crystal; space group; system; method; remark; formation energy [eV per atom]; measured
ZrSiO4; Cmmm; -; GGA-PBE; -; -2.81; ZrSiO4 (I41/amd): formation enthalpy = -2024 kJ/mol, or -3.496 eV/atom (298 K, NIST-JANAF thermochemical tables)
Ge2TeSe; P4/mmm; -; GGA-PBE; doubtful: it includes the strain energy of another functional's geometry; -0.12; -
Si3N2O3; Cmc2_1; -; LDA; doubtful: it includes the strain energy of another functional's geometry; -2.09; -
TiNiP; Pnma; -; GGA-PBE; -; -1.08; -
ZnSnO3; C2/m; -; SevenNet-l3i5 (machine-learned potential); -; -1.51; -
Hg4S2SeTe; P1; P1 order with 58% unlike pairs; PET-OMat-S (machine-learned potential); -; -0.14; -
TiSi7C8; P3m1; -; PET-OMat-S (machine-learned potential); -; -0.21; -
TaRuAgAl; F-43m; -; GGA-PBE; -; -0.08; -